First-principles data

With r2SCAN+rVV10, we obtain for LuInO3 [R-3] an atomic volume of 13.1 A^3/atom. Calculations on YThH6 [Pm-3] with DFT (PBE) yield an atomic volume of 9.6 A^3/atom. With DFT-LDA, we obtain for PdSb3As3P [Pm-3m] an atomic volume of 20.9 A^3/atom. With DFT (r2SCAN), we obtain for NiPdH2 [R-3m] an atomic volume of 7.5 A^3/atom. With DFT (r2SCAN), we obtain for RuB [Cmcm] an atomic volume of 9.6 A^3/atom. Calculations on BaSiN2 [Cccm] with DFT (r2SCAN) yield an atomic volume of 15.9 A^3/atom. In the lab, BaSiN2 (Cmce) shows a volume of 15.09 Å³/atom (150 K, diffraction). Calculations on HgHfF6 [R-3] with DFT (r2SCAN) yield an atomic volume of 16.2 A^3/atom. With DFT (r2SCAN), we obtain for ThCo2B2N [I4/mmm] an atomic volume of 10.9 A^3/atom. Calculations on RbAuSe [Pmma] with r2SCAN+rVV10 yield an atomic volume of 31.1 A^3/atom. When RbAuSe (Cmcm) is measured, the volume is 31.76 Å³/atom (diffraction). With DFT (r2SCAN), we obtain for Cu2SnS2 [P-3m1] an atomic volume of 18.1 A^3/atom. With DFT (r2SCAN), we obtain for RbEuS2 [R-3m] an atomic volume of 29.1 A^3/atom. Experiment gives it a volume of 28.12 Å³/atom (293 K, diffraction). With DFT (r2SCAN), we obtain for AsTe [C2/m] an atomic volume of 34.2 A^3/atom. With DFT (r2SCAN), we obtain for BaAu2Al2 [I4/mmm] an atomic volume of 23.5 A^3/atom. Calculations on Ba7B16O31 [C2] with DFT (r2SCAN) yield an atomic volume of 13.8 A^3/atom. With DFT (r2SCAN), we obtain for ScCoP [Pnma] (no spin) an atomic volume of 13.5 A^3/atom. With r2SCAN+rVV10, we obtain for MgSn2F6 [P3m1] an atomic volume of 14.7 A^3/atom.